rev-vdW-DF2 predicts that hexagonal niobium diboride (P = 6 GPa) has a density of states N(E) averaged over approximately E_F ± 0.2 eV of 0.336 states/eV per atom and an average Fermi velocity of 8.338 10⁵ m/s. DFT (LDA) gives In2AlN3 (Imm2) (remark: doubtful) a direction-averaged hole mass m_h (harmonic mean) of 0.291 mₑ. DFT (LDA) predicts that 3R-copper gallium oxide has an elastic modulus C33 of 559.2 GPa, an elastic modulus C44 of 29.85 GPa, a ν_VRH of 0.350, a longitudinal sound velocity v_l (polycrystalline) of 6.654 km s⁻¹, a polycrystalline shear wave velocity of 3.195 km s⁻¹ and a Debye temperature (elastic) of 484.1 K. DFT (r2SCAN) gives TiTaN (P3m1) an enthalpy of formation of -1.27 eV/atom. DFT (PBEsol) gives wurtzite magnesium sulfide (P6_3mc) a lowest zone-center optical phonon frequency (negative if imaginary) of 85.29 cm^-1, a directionally averaged lattice thermal conductivity κ_L at 300 K of 29.27 W m-1 K-1, a lattice contribution to the thermal conductivity normal to the c axis at 300 K of 28.81 W m-1 K-1, a lattice thermal conductivity parallel to c (300 K) of 30.18 W m-1 K-1 and an isotopically pure lattice thermal conductivity κ_pure at 300 K, averaged over x, y and z of 30.57 W m-1 K-1. DFT (PBEsol) gives IrF3 (R-3c) a bulk modulus K of 64 GPa. PBEsol on HSE06 bands + SOC predicts that AlBP2 (R3m) has a spherically averaged electron mobility μ_n (300 K) of 460.0 cm2/V·s, a 300 K electron mobility parallel to the basal plane of 392.8 cm2/V·s and a c-axis electron mobility at 300 K of 594.4 cm2/V·s. DFT (PBEsol) predicts that ordered AlP0.5Sb0.5 (R3m) (remark: without LO-TO splitting) has a highest optical phonon frequency at Γ of 427 cm^-1. revPBE gives CsN2 (I4/mmm) (at the lattice parameters of CsO2) a density of states N(E) averaged over approximately E_F ± 0.2 eV of 0.830 states/eV per atom, an average Fermi velocity of 3.004 10⁵ m/s, a direction-averaged ω_p of 3.116 eV, an ω_p (basal plane) of 2.753 eV, an unscreened plasma frequency along c of 3.740 eV and a bulk resistivity × MFP, directional mean of 17.75 10⁻¹⁶ Ω m². DFT (LDA) predicts that rock salt cesium fluoride (Fm-3m) (P = 2 GPa) has a theoretical minimum direct band gap of 6.190 eV. r2SCAN+rVV10 gives Cu3Au-type ZrIr3 an atomic volume of 15.4 A^3/atom. In experiments on it, the volume is 15.33 Å³/atom (diffraction). DFT (LDA) predicts that sodium iodide (Fm-3m) has a bulk modulus K of 21 GPa. As measured, NaI (Fm-3m) has a bulk modulus of 14.87 GPa (298 K, isothermal).